{"formula": "MgMnSb₂", "sg": "P4/nmm", "xc": "PBE+D2", "total magnetic moment per atom [μB/atom]": 0.0}
{"formula": "InCrO₃", "sg": "Pna2₁", "case": "(010)-layered antiferromagnetic order", "xc": "TPSS", "total magnetic moment per atom [μB/atom]": 0.0}
{"formula": "Pt3CoNi8", "sg": "Pmmm", "case": "on the lattice of Fe3CoNi8", "xc": "PBE", "total magnetic moment per atom [μB/atom]": 0.6}
{"formula": "NaVO₂", "sg": "C2/m", "case": "+2.4% equibiaxial strain in (100), other strain components zero", "xc": "r2SCAN+rVV10", "total magnetic moment per atom [μB/atom]": 0.0}
{"formula": "CoPd", "sg": "R-3m", "xc": "LDA", "total magnetic moment per atom [μB/atom]": 1.0, "expt.": "CoPd (alloy, Fm-3m): saturation moment per atom = 1.165 μB (magnetic induction)"}
{"formula": "CoPd₃", "sg": "P-6m2", "case": "under 2 GPa", "xc": "LDA", "total magnetic moment per atom [μB/atom]": 0.6, "expt.": "CoPd3 (alloy, Fm-3m) at ambient pressure: saturation moment per atom = 0.85 μB (magnetic induction)"}
{"formula": "Ba₄Co₂O₇", "sg": "Cmce", "xc": "r²SCAN", "total magnetic moment per atom [μB/atom]": 0.0}
{"formula": "RbVO₃ (rubidium metavanadate)", "sg": "Pbcm", "xc": "PBE+U", "total magnetic moment per atom [μB/atom]": 0.0}
{"formula": "FePtPd₃Ni₃", "sg": "P-4m2", "case": "applied [001]–[100] shear of +1.5%", "xc": "PBE", "total magnetic moment per atom [μB/atom]": 0.8}
{"formula": "Fe₃CoNi", "sg": "Fmm2", "case": "-3.6% (100) biaxial strain", "xc": "PBE", "total magnetic moment per atom [μB/atom]": 2.0}
{"formula": "MnZnO2", "sg": "Pmc21", "case": "-3% biaxial strain in the (001) plane", "xc": "WC", "total magnetic moment per atom [μB/atom]": 1.2}
{"formula": "Pr2O3", "sg": "P-3m1", "case": "-0.5% uniaxial strain along [0001]", "xc": "MS2", "total magnetic moment per atom [μB/atom]": 0.8}
{"formula": "FePtPdNi", "sg": "R3m", "case": "-1% (10-10) biaxial strain", "xc": "PBEsol", "total magnetic moment per atom [μB/atom]": 1.0}
{"formula": "3C-barium ruthenate", "xc": "PBE", "remark": "doubtful", "total magnetic moment per atom [μB/atom]": 0.4, "expt.": "saturation moment per atom = 0.16 μB (3C cubic perovskite)"}
{"formula": "Fe₂MnPt₃Ni₂", "sg": "Pmmm", "xc": "rVV10", "remark": "not the ground state", "total magnetic moment per atom [μB/atom]": 1.4}
{"formula": "MoFeCuMg", "sg": "P4mm", "xc": "PBE", "total magnetic moment per atom [μB/atom]": 0.6}